Computed values

Calculations on tetragonal K2MnCl4Br2 (I4/mmm, No. 139) (+2.4% uniaxial strain along [001]) with PBEsol+DMFT yield a long-time d-shell moment in the paramagnet (maximum over sites) of 3.260 Bohr magnetons and a maximum short-time (τ = 0) d-shell moment of 3.471 Bohr magnetons.
With r2SCAN0, we obtain for orthorhombic CsO2Cl (Cmcm, No. 63) (-3% biaxial strain in the (100) plane) a theoretical band gap of 5.30 eV.
With GFN1-xTB (tight binding), we obtain for CuIr7 (Fm-3m) (-3% biaxial strain in the (001) plane) a volume of 14.6 Å3/atom.
With r2SCAN, we obtain for tetragonal MgHF (P4/nmm, No. 129) a theoretical E_g (direct) of 2.025 eV.
With PBEsol, we obtain for NiWO4 (P2/c) (+1% biaxial strain in the (010) plane) a largest on-site spin moment of 1.511 Bohr magnetons, an optical transition energy (median) of 3.666 eV, a strain energy of 1.648 meV/atom and a mean in-plane normal stress in the tension-positive convention of 2.794 GPa. When unstrained NiWO4 (P2/c) is measured, the ordered moment is 2.25 μB (single crystal, for Ni, single-crystal neutron diffraction).
With PBEsol, we obtain for tetragonal SrCu2GeSe4 (I-42m, No. 121) (on the lattice of SrCu2GeS4) a mean nearest-neighbour (NN) spacing of 2.374 Å and an avg. NN distance at the Se site (3 neighbors) of 2.316 Å.
Calculations on monoclinic La3YAu4Sn4 (C2/m, No. 12) with PBEsol yield an E_f of -0.85 eV per atom.
With optPBE-vdW, we obtain for orthorhombic TiNiPt2AlGa (Pmm2, No. 25) (Pmm2 order with 0% unlike pairs) a theoretical band gap of 0.00 eV.
Calculations on hexagonal strontium oxide (SrO) (P6_3/mmc, No. 194) with rigid-ion Morse (force field) yield a θ_D from elastic constants of 222.3 K. Experimentally, SrO (rock salt, Fm-3m) has a Debye temperature of 446 K (calorimetric, from very high temperature heat capacity).
Calculations on cubic TiRhCoGa (F-43m, No. 216) with WC (remark: not the ground state) yield a net magnetic moment μ of 0.22 μB per atom.
Calculations on hexagonal ZrNbGa4 (P6/mmm, No. 191) with PBEsol yield a lowest ω_opt(Γ) (< 0 if imaginary) of 72.75 cm⁻¹.
With r2SCAN, we obtain for TiMo2Ni (R-3m) an E_f of 0.28 eV per atom.